First-principles data

According to GW (G0W0@LDA), rock-salt CaS [Fm-3m] (+2% uniaxial strain along [001], other dimensions held) has a theoretical min. direct gap of 5.129 eV. Experiment gives unstrained CaS (NaCl type, Fm-3m) a smallest direct gap of 5.34 eV (single crystal, 2 K, direct gap at X point). According to r²SCAN+D3(BJ), In3GaSe3S [P3m1, #156] ((0001) biaxial strain, ε = +1.6%) has a theoretical min. direct gap of 0.489 eV. According to r²SCANh, SrCaZr2O6 [P4/mmm, #123] has a theoretical min. direct gap of 5.094 eV. At the revPBE level, ordered AlP0.5As0.5 [Pm, #6] shows a theoretical min. direct gap of 1.431 eV. According to GLLB-SC, ordered InP0.5As0.5 [F-43m, #216] ((001) biaxial strain, ε = -1.6%) has a theoretical min. direct gap of 0.698 eV. At the PBEsol0 level, ordered In0.8Al0.2P [R3m, #160] (at the lattice parameters of In4AlAs5) shows a theoretical min. direct gap of 1.525 eV. In the lab, In0.8Al0.2P (P63mc) shows a band gap of 1.8 eV (nanostructure, 300 K, broad cathodoluminescence peak assigned to the shell). At the PBEsol level, GaZnInO4 [R3m] shows a theoretical min. direct gap of 1.213 eV. Experiment gives GaZnInO4 (R-3m) a band gap of 3.5 eV (single crystal). At the HSE06@PBE level, In2GaAlO6 [R3, #146] (pressure: 4 GPa) shows a theoretical min. direct gap of 4.089 eV.